Computed values

formula	symmetry	case	experiment	functional	average volume per atom [Å³ per atom]
LuCu4Al8	I4/mmm	-0.5% biaxial strain in the (001) plane	-	DFT (r2SCAN)	14.7
α-CsCl	Pm-3m	-0.75% biaxial strain in the (001) plane	unstrained CsCl (Pm-3m): volume = 34.84 Å³/atom (diffraction)	DFT (PBE)	36.6
titanium bismuth iron oxide (TiBiFe2O6)	R3	-	-	DFT (PBEsol)	11.3
ytterbium lead sulfide (YbPbS2)	R-3m	-	-	SevenNet-0 (machine-learned potential)	25.2
Pt3PdGeSi3	Pm	at 16 GPa	-	MACE-MPA-0 (machine-learned potential)	14.4
zirconium titanium nitride (Zr3TiN4)	P4/mmm	-0.75% biaxial strain in the (001) plane	-	DFT-LDA	10.9
tantalum tungsten chromium carbide (TaWCrC)	P-3m1	-	-	PET-OMat-S (machine-learned potential)	13.4
Ti4Si3Ge	P2/m	-0.8% uniaxial strain along [001]	-	DFT (PBEsol)	14.6
indium gallium nitride (InGaN2)	P-4m2	-	-	DFT (PBE)	13.9
CsHgAs3O6	R3	+1% biaxial strain in the (0001) plane	-	DFT (PBEsol)	20.3
Cd-Nb compound Cd2Nb	Fddd	-	-	PET-OMat-S (machine-learned potential)	22.1
tantalum molybdenum nitride (TaMo3N4)	P2/m	-	-	DFT (PBEsol)	10.0